DFT results

Crystal; Space group; Case; Functional; Cell volume per atom [Å³/atom]; experiment
C5H7N11O6; P-1; at 3 GPa; rVV10; 9; C5H7N11O6 (P-1) at ambient pressure: volume = 9.97 Å³/atom (150 K, diffraction)
cubic Ag₃AsO₄ (silver arsenate); P4̄3n; P = 2 GPa; PBEsol; 14; Ag3AsO4 (P-43n) at ambient pressure: volume = 14.31 Å³/atom (diffraction)